Simulation summary

crystal  symmetry  case  theory  result  lab value
BaAuSnBi  Cmcm  -  r²SCAN+rVV10  ΔH_f -0.68 eV/atom  -
Sc3AlBr3  Pm-3m  -  PBEsol  ΔH_f -1.04 eV/atom  -
CsSbO2  C2/c  -  r²SCAN+rVV10  ΔH_f -1.68 eV/atom  -
HfSiS  P4/nmm  -  PBEsol  volume per atom 16.2 A^3/atom  volume = 16.52 Å³/atom (diffraction)
Li2NiP  P63/mmc  element: Ni  r²SCAN, with a core hole  average Ni 2p3/2 binding energy (core-hole method) 852.05 eV; largest Ni 2p3/2 core-level shift between any two sites 0.00 eV  -
Ir4PtBe7  P4/mmm  -  r²SCAN+rVV10  calculated density 13.68 g/cm³; formation energy ΔE_cp relative to the most competing phases 10 meV/atom; cohesive energy of the solid 5.93 eV/atom; DOS(E_F) 0.27 per eV per atom  -
PbZnTi2O6  R3  -  r²SCAN  magnetic moment per atom 0.00 μB per atom  -
LuHg3  Cmcm  -  r²SCAN  magnetic moment per atom 0.00 μB per atom  -
Ge7Sb2Se10  Cm  -  r²SCAN+rVV10  magnetic moment per atom 0.00 μB per atom  -
KAcSn2O6  R32  -  r²SCAN  ΔH_f -2.35 eV/atom  -
CdBeSiO4  I-4  -  r²SCAN  magnetic moment per atom 0.00 μB per atom  -
CaMg2Br6  P-31m  -  r²SCAN+rVV10  volume per atom 28.5 A^3/atom  -